Q: What does MS2 give for Lu2Zn17 [R-3m]?
A: The density of states within about 0.4 eV of the Fermi level is 0.240 states/eV per atom.

Task: estimate the DFT-PBEsol result for BST 50/50 [P4/mmm] (under uniaxial strain of -0.8% in the [110] direction).
Answer: energy relative to the unstrained cell 0.761 meV/atom and uniaxial stress, positive in tension -2.392 GPa

Q: What does DFT-PBE give for Tm3Mn4Cd4 [Immm]?
A: The formation energy is 0.10 eV/atom.

Q: What does optB88-vdW give for Cu2NiSb [Fm-3m]?
A: The volume is 14.5 Å³/atom.

Q: What does PET-MAD-S 1.6 (machine-learned potential) give for NaAg3I4 [P-43m]?
A: The lowest optical phonon at the zone centre (negative if imaginary) is 24.55 cm⁻¹.

Task: estimate the r²SCAN+SOC result for BiSb [P4/mmm] (started as Pm) (remark: doubtful).
Answer: mean Fermi velocity 12.33 10⁵ m/s

Task: estimate the SevenNet-0 (machine-learned potential) result for NaLiP2F12 [R-3m].
Answer: lowest optical phonon at the zone centre (negative if imaginary) -43.50 cm⁻¹

Q: What does SevenNet-l3i5 (machine-learned potential) give for HfTi3O8 [Immm]?
A: The formation energy is -3.13 eV/atom.

Task: estimate the DFT-PBEsol result for V5CN4 [I4/m].
Answer: computed band gap 0.00 eV

Task: estimate the DFT-PBEsol result for CuNi4AlSe8 [F-43m].
Answer: formation energy -0.34 eV/atom

Task: estimate the DFT-PBEsol result for Mo4RuCo [R-3m] (under 3 GPa pressure).
Answer: density of states within about 0.2 eV of the Fermi level 1.329 states/eV per atom

Task: estimate the DFT-PBEsol result for FePd [R-3m].
Answer: lattice constant a 2.674 Å, lattice constant c 12.86 Å, density 10.15 g/cm³, mean distance to the nearest neighbour 2.641 Å and shortest distance from Pd to another atom 2.641 Å

Q: What does PET-OMat-S (machine-learned potential) give for Zn6SeS2Te3 [P31m] (ε_biax = +1.6% in the (0001) plane, all other strains zero)?
A: The lowest optical phonon at the zone centre (negative if imaginary) is 47.63 cm⁻¹.

Experiment gives ZnO (P63mc) a volume of 11.80 Å³/atom (diffraction).
Task: estimate the DFT (LDA) result for wurtzite zinc monoxide [P6_3mc].
Answer: volume 11.5 Å³/atom

As measured, unstrained MgZn3Te4 (alloy, F-43m) has a band gap of 2.4 eV (UV-vis-NIR transmittance).
Task: estimate the HSE06@PBE result for MgZn3Te4 [P6_3mc] (at the lattice parameters of Zn3CdTe4).
Answer: computed smallest direct gap 2.285 eV

Q: What does DFT-r2SCAN give for TaReS2Se2 [P3m1]?
A: The density of states within about 0.2 eV of the Fermi level is 0.664 states/eV per atom.

Task: estimate the PW91 result for Sc2TaBiN4 [P-6m2].
Answer: computed band gap 0.00 eV

Task: estimate the PET-OMat-S (machine-learned potential) result for GaAl2Sb3 [P3m1].
Answer: formation energy -0.14 eV/atom

Experimentally, NbSn0.3333 (alloy, Pm-3n) has a formation enthalpy of -21.59 kJ/mol (298 K, Knudsen effusion mass spectrometry at high temperature).
Task: estimate the PET-MAD-S 1.6 (machine-learned potential) result for A15 niobium-three-tin [Pm-3n].
Answer: formation energy -0.22 eV/atom

Task: estimate the DFT-PBE result for InGa3As2Sb2 [Pm] (+2.25% shear strain between [001] and [010]).
Answer: energy relative to the unstrained cell 1.360 meV/atom and shear stress 0.677 GPa

Q: What does MACE-MPA-0 (machine-learned potential) give for GeSiN2O [P1] (P1 order with 64% unlike pairs)?
A: The energy relative to the Cm order is 1.438 meV/atom.

Task: estimate the PET-OMat-S (machine-learned potential) result for Ge9C [Imm2].
Answer: bulk modulus 65 GPa

Task: estimate the PW91 result for PdAu3Sn [P3m1] (-2.25% biaxial strain in the (0001) plane, other dimensions held).
Answer: density of states within about 0.2 eV of the Fermi level 0.421 states/eV per atom

Q: What does DFT-PBE give for Pb2SnHf3O9 [P-3m1] (remark: doubtful: it includes the strain energy of another functional's geometry)?
A: The formation energy is -2.53 eV/atom.

Task: estimate the DFT (LDA) result for PbSiCSn [P3m1].
Answer: density of states within about 0.4 eV of the Fermi level 0.339 states/eV per atom

Task: estimate the GW (G₀W₀@LDA) result for WMoSe3Te [P3m1] (under uniaxial strain of -1.5% in the [1-100] direction) (remark: doubtful).
Answer: computed smallest direct gap 1.283 eV

Q: What does rev-vdW-DF2 give for Ti2Si [R-3m]?
A: The elastic constant C33 is 158.7 GPa and the elastic constant C44 is 85.61 GPa.

Task: estimate the DFT-PBE result for CdZn2O3 [P3m1] (-1% (0001) biaxial strain).
Answer: strain normal to the (0001) plane 0.898 %

Task: estimate the DFT-PBEsol result for Cs2Pb2ClBr5 [Fmm2] (-1.6% biaxial strain in the (010) plane).
Answer: lattice constant a 10.99 Å, lattice constant b 11.99 Å, lattice constant c 11.30 Å, density 4.973 g/cm³, mean distance to the nearest neighbour 3.019 Å and shortest distance from Br to its first shell of neighbours 2.934 Å

When CuGaSe2 (I-42d) is measured, the highest zone-centre phonon is 273 cm⁻¹ (chalcopyrite, single crystal, E mode, Raman).
Q: What does DFT-PBEsol give for chalcopyrite CuGaSe2 [I-42d] (remark: without LO-TO splitting)?
A: The highest zone-center phonon is 249 cm-1.

Q: What does PBE+U give for PdFe3F8 [P1]?
A: The largest spin moment on one atom is 3.820 μB.

Q: What does DFT-PBE give for BaFe2P2I2 [Immm] (spin-polarized, FM)?
A: The density of states within about 0.4 eV of the Fermi level is 0.523 states/eV per atom, the spin polarisation near the Fermi level is -12.95 % and the largest spin moment on one atom is 1.220 μB.